Calculations on the (10-10) surface of wurtzite CdSe (space group P63mc) with r2SCAN+rVV10 yield an E$_{vac}$ − E$_{VBM}$ of 6.0 eV. When CdSe (P63mc) is measured, the ionisation energy is 6.6 eV (photoemission threshold).
Calculations on a (011)-oriented orthorhombic KSr$_2$BiO$_5$ surface (space group No. 71) with r²SCAN yield a surface energy γ of 0.7 J/m^2.
With r2SCAN, of the electrons alone, at long wavelengths, we obtain for MgCdTe2 (space group P-4m2) a linear birefringence of 0.013 and an index of refraction of 2.459.
Calculations on triclinic Ag$_2$HgSnTeSe$_3$ (space group No. 1) with HSE yield a calculated energy band gap of 0.5 eV.
With r²SCAN, we obtain for a (001)-oriented monoclinic VB$_3$ surface (space group No. 12) a surface energy γ of 2.9 J/m^2.
With r2SCAN+rVV10, we obtain for rhombohedral Bi$_2$Sb$_2$Te$_3$Se$_3$ (space group No. 160) an enthalpy of formation of -0.3 eV/atom.
Calculations on orthorhombic CrOF (space group No. 31) with r2SCAN+U (remark: without scattering by spins) yield an a-axis lattice thermal conductivity κ$_{lat}$ at room temperature (r2SCAN+U, phonon BTE) of 28.85 W/(m·K), a lattice contribution to the thermal conductivity along b at room temperature (Peierls–Boltzmann equation, r2SCAN with a Hubbard U correction) of 17.72 W/(m·K), a r²SCAN+U Boltzmann transport lattice thermal conductivity κ$_{lat}$ along [001] at room temperature of 17.54 W/(m·K), a largest eigenvalue of κ$_{lat}$ (r2SCAN+U, phonon BTE, T = 300 K) of 28.85 W/(m·K) and a r2SCAN+U BTE mean phonon thermal conductivity at room temperature neglecting phonon-isotope scattering of 21.62 W/(m·K).
With r²SCAN, we obtain for monoclinic barium tellurate (BaTeO$_4$) (space group No. 14) (NM calculation) a density of 5.38 g/cm³ and a cohesive energy (E$_{coh}$) of 4.56 eV/atom.
With r²SCAN, we obtain for tetragonal Ti$_5$Si$_4$ (space group No. 92) an enthalpy of formation of -0.8 eV/atom. In the lab, it shows a formation enthalpy of -707 kJ/mol (direct reaction calorimetry).
Calculations on tetragonal TmZnAsO (space group No. 129) with Boltzmann equation in r2SCAN yield an off-diagonal share of the lattice thermal conductivity at room temperature from r2SCAN Boltzmann transport of 3.00 %, a κ$_{ph}$ anisotropy ratio (max/min, 300 K, r2SCAN-BTE) of 2.71, a lowest directional κ$_L$ at room temperature (r2SCAN, phonon BTE) of 2.57 W/(m·K), a mean ratio of phonon line width to phonon frequency at room temperature (DFT-BTE, r2SCAN) of 2.60 %, a mean κ$_{lat}$ at room temperature obtained by solving the phonon Boltzmann equation with r2SCAN force constants of 5.50 W/(m·K) and a r2SCAN orientationally averaged lattice thermal conductivity κ$_{lat}$ for 20 nm grains at room temperature of 2.79 W/(m·K).
With r²SCAN, we obtain for a (301)-oriented orthorhombic CaAg$_2$Ga surface (space group No. 62) a surface energy γ of 0.9 J/m^2.
Calculations on Sr2GdCu2TaO8 (space group I4/mcm) with r2SCAN+U yield a density of 7.32 g/cm³ and a decomposition energy ΔE$_d$ (compound minus competing phases) of 8 meV/atom.
With r²SCAN, we obtain for orthorhombic Zr$_4$BN (space group No. 74) a cell volume per atom of 18 Å³/atom.
With r2SCAN+rVV10, we obtain for rhombohedral YInTe$_3$ (space group No. 160) an enthalpy of formation of -1.0 eV/atom.
Calculations on hexagonal Y$_2$Ge (space group No. 189) with GGA-PBEsol (remark: the magnetic order is undecided) yield a largest site-resolved magnetic moment of 0.16 μB, a saturation magnetisation μ_0M_s of 0.00 T, a magnitude of the spin polarization at the Fermi level of 0.00 % and a min(E$_{non}$-FM) − E$_{FM}$ of -1 meV per magnetic atom.
With r²SCAN, we obtain for Ag2ZnGeTe4 (space group I-4) a λ (r2SCAN, 0.1 holes/atom) of 0.38, a logarithmic average phonon frequency ω$_{log}$ at 0.1 holes per atom in r2SCAN of 6.8 meV, a superconducting critical temperature T$_c$ at a hole doping of 0.1 per atom (anisotropic theory, r2SCAN) of 0.2 K and a r2SCAN superconducting transition temperature at a doping of 0.1 holes per atom of 0.2 K.
With r²SCAN, we obtain for orthorhombic Sc$_2$GeAs (space group No. 63) a r2SCAN electron-phonon resistivity at room temperature in the lowest-resistivity direction, including any SOC correction of 22.05 uOhm cm.
Calculations on KAgCO3 (space group Ibca) with the Bethe-Salpeter equation for an X-ray absorption spectrum (on r2SCAN's bands) (remark: at one of O's 2 sites) yield a BSE absorption cross-section at the first O K-edge peak of 1.17 Mb.
Calculations on NiCoV4O12 (space group C2) with r2SCAN+U (remark: without scattering by spins) yield an a-axis lattice thermal conductivity κ$_{lat}$ at room temperature (r2SCAN+U, phonon BTE) of 3.92 W/(m·K), a lattice contribution to the thermal conductivity along b at room temperature (Peierls–Boltzmann equation, r2SCAN with a Hubbard U correction) of 2.41 W/(m·K), a r²SCAN+U Boltzmann transport lattice thermal conductivity κ$_{lat}$ along [001] at room temperature of 2.28 W/(m·K), a largest eigenvalue of κ$_{lat}$ (r2SCAN+U, phonon BTE, T = 300 K) of 3.92 W/(m·K) and a r2SCAN+U BTE mean phonon thermal conductivity at room temperature neglecting phonon-isotope scattering of 2.80 W/(m·K).
Calculations on TiAuAl (space group P63/mmc) with r²SCAN yield a K$_0$ of 137 GPa.
Calculations on orthorhombic Cu$_2$GeTe$_2$S (space group No. 36) with r²SCAN yield a Λ$_{50}$ at room temperature (phonon BTE, r2SCAN) of 63.1 nm and a relative weight of four-phonon processes in the scattering of heat-conducting phonons at room temperature (r2SCAN Boltzmann transport) of 10.6 %.
Calculations on ZnInAsTe (space group I212121) (temperature: 300) with r²SCAN yield a r2SCAN Boltzmann-transport lattice thermal conductivity κ$_l$ along the best-conducting direction at room temperature of 7.94 W/(m·K), an isotope-pure κ$_{ph}$ at room temperature, averaged over directions (BTE, r2SCAN) of 7.50 W/(m·K), a relative weight of four-phonon processes in the scattering of heat-conducting phonons at room temperature (r2SCAN Boltzmann transport) of 12.1 %, a Λ$_{50}$ at room temperature (phonon BTE, r2SCAN) of 133.3 nm, a κ$_{ph}$,a (300 K, r2SCAN BTE) of 7.91 W/(m·K) and a BTE-calculated b-direction phonon thermal conductivity κ$_{ph}$ at room temperature in r2SCAN of 7.94 W/(m·K).
With r2SCAN+rVV10, for the best-conducting or the mean polarisation, we obtain for tetragonal KIn$_4$ (space group No. 139) (wavelength: 633, thickness: 10) (remark: above a zero of ε1 at 1.10 eV that is too damped to count) an energy of the lowest-lying plasmon mode for the most conducting or the mean polarization of 10.55 eV.
Calculations on AgInSeS (space group I212121) with TASK yield a calculated TASK band gap indirectness (E$_{dir}$ − E$_g$) of 0.00 eV.